Computed values

* CaZrWO₆ [P312, No. 149]: PET-OMat-S (machine-learned potential) elastic constant C44 37.08 GPa, Poisson's ratio (Hill average) 0.294, longitudinal speed of sound in a polycrystal 5.423 km/s, transverse speed of sound in a polycrystal 2.928 km/s, elastic Debye temperature 403.8 K
* Ag7Al [I4/mmm]: GFN1-xTB (tight binding) lowest optical phonon at the zone centre (negative if imaginary) 63.62 cm⁻¹
* Hf₅SSe₉ [P3m1, No. 156]: rVV10 elastic constant C33 43.19 GPa, elastic constant C44 11.02 GPa, Poisson's ratio (Hill average) 0.234, hole mass (harmonic mean over directions) 0.271 m_e
* Ir₂Pb₅ [C2/c, No. 15]: HSE06 calculated band gap 0.0 eV
* C₄H₆N₄O₃Te₂ [P1̄, No. 2]: r2SCAN+D4 hole mass (harmonic mean over directions) 2.619 m_e
* AlGa₄NP₄ [R3m, No. 160], in the AlGa₄NAs₄ lattice: HISS+SOC calculated band gap 1.0 eV
* PtSnMoSe₆ [P3m1, No. 156]: rev-vdW-DF2 formation energy -0.3 eV/atom
* SnS₂, 2D sheet, +1.2% equibiaxial in-plane strain: r²SCAN mean distance to the nearest neighbour 2.587 Å, height between the outermost atoms 2.895 Å, shortest distance from Sn to its first shell of neighbours 2.587 Å, longest distance from Sn to its first shell of neighbours 2.587 Å
* C₇H₈S [P2₁, No. 4], at 4 GPa: HSE06+D3 volume 8 Å³/atom
* andalusite (Al₂SiO₅), [100], [001] shear strain component = +1.8%: r²SCAN mean distance to the nearest neighbour 1.700 Å, shortest distance from Si to its first shell of neighbours 1.620 Å, longest distance from Si to its first shell of neighbours 1.644 Å
* BaCdCu₂P₂ [P3̄m1, No. 164]: HSE03 density of states within about 0.2 eV of the Fermi level 0.065 states/eV per atom
* chalcopyrite AgInTe₂: PET-OMat-S (machine-learned potential) shear modulus (Hill average) 12.33 GPa, Young's modulus (Hill average) 33.15 GPa, elastic constant C11 45.29 GPa, elastic constant C12 31.34 GPa, elastic constant C13 30.68 GPa, elastic constant C33 44.36 GPa
* C₄H₁₀Cl₂N₁₀Zn [C2/c, No. 15], (001)-plane biaxial strain: +2.4%: rVV10 calculated smallest direct gap 4.158 eV
* Ti₆AgSe₈ [R3̄, No. 148]: r²SCAN formation energy -1.1 eV/atom
* Sn₂Ge₃SSe₄ [R3m, No. 160], (101̄0)-plane biaxial strain: +1.2%: PBEsol energy relative to the unstrained cell 1.546 meV/atom, mean in-plane stress, positive in tension 0.937 GPa
* Sc₂CoGa [P4/mmm, No. 123]: LDA (remark: without LO-TO splitting) highest zone-center phonon frequency 276 cm-1
* InGa₆P₇ [R3m, No. 160]: r²SCAN (remark: doubtful) mean electron effective mass 0.21 m_e
* AgSeO₂F [P2₁/m, No. 11]: r²SCAN formation energy -0.9 eV/atom
* FePt2Ni [I4/mmm]: PET-OMat-S (machine-learned potential) shear modulus (Hill average) 110.1 GPa, Young's modulus (Hill average) 278.0 GPa, elastic constant C11 288.1 GPa, elastic constant C12 140.0 GPa, elastic constant C13 151.9 GPa, elastic constant C33 297.3 GPa
* Ni3HgAl2 [P4/mmm], on the lattice of Ni3ZnAl2: r²SCAN density of states within about 0.2 eV of the Fermi level 0.409 states/eV per atom
* Cd₃ZnS₄ [R3̄m, No. 166]: HSE06 volume 19 Å³/atom
* Sr2CoO3Cl [P4/nmm], spins alternating (100) planes: PBEsol volume 15 Å³/atom; vs lab value: Sr2CoO3Cl (P4/nmm): volume = 15.22 Å³/atom (diffraction)
* NaPrRuH₆ [P4₂/mmc, No. 131]: PBEsol volume 10 Å³/atom
* Fe2P-type Pt2Ge [P-62m]: HSE06 formation energy -0.5 eV/atom
* KCO2H [Cmcm]: r2SCANh reflectance at 589 nm 4.227 %, refractive index at 589 nm 1.518, extinction coefficient at 589 nm 0.000, refractive index at 193 nm 1.764, extinction coefficient at 193 nm 0.008
* Ni2Mo3O8 [P63mc]: r²SCAN (remark: doubtful: a label or description may not fit the structure that was computed) volume 11 Å³/atom
* Cu₃TaSe₄ [I4̄2m, No. 121]: PET-OMat-S (machine-learned potential) (remark: without LO-TO splitting) highest zone-center phonon frequency 254 cm-1
* Sn₅Se₄Te [Immm, No. 71]: PET-OMat-S (machine-learned potential) volume 29 Å³/atom
* CrRuIrGa [R3m, No. 160], +1% [11̄00] uniaxial strain: HSE06 (remark: doubtful) calculated band gap 0.2 eV
* MgIn₂Se₂Te₂ [C2, No. 5], (001)-plane biaxial strain: -1.2%: PBEsol hole mass (harmonic mean over directions) 0.204 m_e, energy relative to the unstrained cell 1.840 meV/atom, mean in-plane stress, positive in tension -0.781 GPa
* Ba₆InBiSb [P6̄, No. 174]: vdW-DF (remark: doubtful: it includes the strain energy of another functional's geometry) formation energy -0.8 eV/atom
* Zr₃Co₄Si₄ [Immm, No. 71], (001)-plane biaxial strain: -2.4%: r²SCAN longest distance from Si to its first shell of neighbours 2.760 Å, strain normal to the (001) plane 1.521 %